Calculated properties

| crystal | symmetry | case | experiment | theory | remark | result |
|---|---|---|---|---|---|---|
| C | - | P_C defect in a sheet, 3.12% P | - | DFT-r2SCAN | - | cell spin magnetic moment 1 Bohr magnetons; largest local magnetic moment (spin contribution) 0.077 Bohr magnetons |
| AlIn4P3As2 | R3m | Zn_In defect (site 4 of 4), 6.25% Zn | - | DFT-PBE | doubtful | cell spin magnetic moment 0.138 Bohr magnetons; largest local magnetic moment (spin contribution) 0.026 Bohr magnetons |
| TaHf3S3Se5 | Pm | 2D slab, 2 layers | - | MS2 | - | vacuum work function 5.2 eV |
| NbTa3S8 | P-3m1 | 2D slab, 2 layers | - | r2SCAN+SOC | - | vacuum work function 5.3 eV |
| VTiSi4(010) slab | P2_1/m | 3.6 Å film | - | DFT-PBEsol | doubtful: it includes the strain energy of another functional's geometry | γ_surf 1.9 J m-2 |
| PdCo3Si4 | R3 | neutral V_Si defect (next to 6 Co, 1 Pd and 6 Si), 32-atom cell | - | optB88-vdW | doubtful | density of states within about 0.4 eV of the Fermi energy 0.356 states/eV per atom |
| NiPdGe2 | Pmn2_1 | - | - | DFT-PBE | - | density of states within about 0.2 eV of the Fermi energy 0.263 states/eV per atom |
| HfSTe | P3m1 | 2D slab, 2 layers | - | vdW-DF-C09 | - | cleavage energy 0.4 J m-2 |
| PtTiSi2 | Pmn2_1 | - | - | DFT-PBEsol | - | ΔHf -0.7 eV/atom |
| Ga6Te4SeS | - | 2D slab | - | revPBE | doubtful | electron affinity (EA) 3.4 eV |
| MoNbCN | P6_3mc | - | - | DFT-PBEsol | - | density of states within about 0.4 eV of the Fermi energy 0.281 states/eV per atom |
| AlInAs2 | R3m | neutral V_As defect (next to 1 Al and 3 In), 32-atom cell, from the pure elements | - | DFT-PBEsol | doubtful | defect formation enthalpy ΔHf 2.4 eV |
| MoN | - | (11-20)-oriented film, about 7 Å thick, with Nb for the outermost Mo | - | DFT (LDA) | - | vacuum work function 4.3 eV |
| AlInScN3 | P3m1 | neutral V_Al defect, 24-atom cell | - | DFT-PBEsol | doubtful: the moment doesn't fit the electron count, so bands are partly filled on this k-mesh | cell spin magnetic moment 1.433 Bohr magnetons; largest local magnetic moment (spin contribution) 0.349 Bohr magnetons |
| CoB(001) slab | Pnma | 3.9 Å film | - | RPBE | - | density of states within about 0.2 eV of the Fermi energy 1.127 states/eV per atom |
| TiZr3Se8 | Pmm2 | 2D slab, 1 layer | - | DFT (LDA) | doubtful | VBM depth below vacuum 5.9 eV |
| Cd2SnO4 | Pbam | neutral Sn-on-Cd antisite, 28-atom cell | - | PBEsol+D3(BJ) | - | calculated HOMO-LUMO energy gap ΔEHL 0.000 eV |
| Ni2BaP2(100) slab | I4/mmm | 5.9 Å film | - | DFT-PBE | - | mean nearest-neighbour distance 2.441 Å; film thickness (nucleus to nucleus) 4.718 Å; closest atom–atom distance 2.183 Å |
| AlAuC2N4 | C2/m | - | - | DFT-PBE | - | volume 12 Å3/atom |
| BiSbSeTe2 | R3m | sheet, 3 layers | - | DFT (LDA) | doubtful | VBM depth below vacuum 5.0 eV |
| SnCuO2 | P4/nmm | Li_Cu defect, 12.5% Li | - | DFT-PBE | - | density of states within about 0.4 eV of the Fermi energy 0.314 states/eV per atom |
| MgZnTe2 | R3m | (11-20) surface, 4.4 Å film | - | DFT-PBEsol | - | mean nearest-neighbour distance 2.603 Å; film thickness (nucleus to nucleus) 2.866 Å; closest atom–atom distance 2.557 Å |
| Heusler TiRu2Al | Fm-3m | (110) surface, 8.5 Å film | - | DFT-PBEsol | - | mean nearest-neighbour distance 2.532 Å; film thickness (nucleus to nucleus) 6.443 Å; closest atom–atom distance 2.514 Å |
| Al4ZnPt | - | (100)-oriented film, about 9 Å thick | - | DFT (LDA) | - | density of states within about 0.2 eV of the Fermi energy 0.407 states/eV per atom |
| In2Ca3As4 | Pnnm | neutral In_As defect (6-fold site), 36-atom cell | - | DFT-PBEsol | - | mean radial displacement of the defect's first coordination shell (positive outward) 0.103 Å; max. displacement of host atoms 0.412 Å |
| In3Ga3PAs5 | R3 | - | - | DFT-PBEsol | - | a 7.120 Å; c 20.43 Å |
| GeZrO4 | Cmmm | - | - | HSE06@PBE | - | calculated direct gap Eg,dir 3.211 eV |
| hexagonal BaCl2 | - | - | BaCl2 (Pnma): formation enthalpy = -858.5 kJ/mol, or -2.966 eV/atom (298 K, experimental value from the JANAF tables) | DFT (LDA) | doubtful: it includes the strain energy of another functional's geometry | ΔHf -2.8 eV/atom |
| Sn2SO | - | 2D slab | - | DFT-HSE06 | doubtful | VBM depth below vacuum 5.5 eV |
| Cd2HgS3 | P3m1 | - | - | DFT-PBEsol | - | G_VRH 17.05 GPa; Hill Young's modulus EH 46.80 GPa; single-crystal elastic constant C11 90.10 GPa; single-crystal elastic constant C12 49.75 GPa; single-crystal elastic constant C13 43.92 GPa; single-crystal elastic constant C33 94.84 GPa |
| CoNiAl2 | P4/mmm | (110) surface, 6.0 Å film | - | MEAM (force field) | - | γ_surf 1.5 J m-2 |
| TiTaN2 | P-3m1 | (10-10) surface, 7.6 Å film | - | r2SCAN+SOC | - | vacuum work function 4.1 eV |